Q: What does MACE-MPA-0 (machine-learned potential) give for Ir₂Mg₄SrY (Amm2, #38)?
A: The G_VRH is 31.28 GPa, the VRH-averaged elastic modulus E is 79.37 GPa, the Poisson's ratio νH in the Hill approximation is 0.269, the vL (polycrystal) is 4.072 km s⁻¹, the polycrystalline transverse sound velocity is 2.290 km s⁻¹ and the Debye temperature derived from elastic moduli is 267.1 K.

Task: estimate the LDA result for Au₅CoNi₂ (I4/mmm, #139).
Answer: density of states N(E) averaged over approximately EF ± 0.2 eV 1.143 states/eV per atom, degree of spin polarisation around EF -70.28 % and largest local magnetic moment (spin contribution) 1.803 μ_B

Q: What does r²SCAN give for Cu₇Ni (I4/mmm, #139)?
A: The K0 is 171 GPa.

Q: What does GGA-PBEsol give for Au₂BaSe₄Si (I222, #23) (remark: doubtful)?
A: The orientationally averaged electronic relative permittivity εr,∞ is 8.334 and the directionally averaged long-wavelength refractive index is 2.887.

Q: What does LDA give for PbZn2Se2Te (P3m1)?
A: The orientationally averaged effective hole mass (harmonic average) is 0.454 mₑ.

Q: What does HSE give for IrOSr₆ (P3̄1m, #162) (in the Ba₆IrO lattice) (remark: doubtful: the average over energy may be far from the value at the Fermi level itself, and can even change the other way)?
A: The density of states N(E) averaged over approximately EF ± 0.2 eV is 0.615 states/eV per atom.

Q: What does BEEF-vdW give for HfZrNbN2 (R3m) (remark: doubtful: it includes the strain energy of another functional's geometry)?
A: The formation enthalpy is -1.27 eV/atom.

Task: estimate the r²SCAN result for Cd₂OSe (I4̄2d, #122).
Answer: formation enthalpy -0.92 eV/atom

Q: What does GGA-PBEsol give for Cl₃LiNa₂O₃W (R3, #146)?
A: The theoretical band-gap energy is 3.38 eV.

Q: What does r²SCAN give for S₂Sn (Fd3̄m, #227) (P = 2 GPa)?
A: The orientationally averaged effective hole mass (harmonic average) is 0.791 mₑ.

Q: What does LDA+U give for FeO₆Sb₂Sr (R3, #146) (in the CaFeSb₂O₆ lattice)?
A: The largest local magnetic moment (spin contribution) is 3.594 μ_B.

In experiments on CdSe (P63mc), the volume is 28.05 Å³/atom (diffraction).
Q: What does r2SCAN+D3(BJ) give for CdSe (P6₃/mmc, #194) (starting from the NiAs-type structure)?
A: The atomic volume is 22.9 Å³ per atom.

Task: estimate the optB88-vdW result for BInN₂ (R3m, #160) (remark: doubtful: the cell is unstable against strain in DFT).
Answer: elastic stiffness c11 -388.9 GPa, elastic stiffness c12 718.7 GPa, elastic stiffness c13 102.3 GPa, elastic stiffness c33 486.0 GPa and elastic stiffness c44 39.23 GPa

Q: What does rVV10 give for Mo2Se3Te (P-1) (P-1 order with 41% unlike pairs)?
A: The density of states N(E) averaged over approximately EF ± 0.4 eV is 0.350 states/eV per atom and the energy difference ΔE with respect to the Pm ordered configuration is 5.589 meV atom⁻¹.

Task: estimate the CHGNet 0.3.0 (machine-learned potential) result for SSe₃Sn₅Te (R3m, #160) (P = 1 GPa).
Answer: atomic volume 27.5 Å³ per atom

Q: What does r2SCAN+D3(BJ) give for Al₂As₃In₂Sb (Fmm2, #42) (remark: doubtful: it includes the strain energy of another functional's geometry)?
A: The formation enthalpy is -0.40 eV/atom.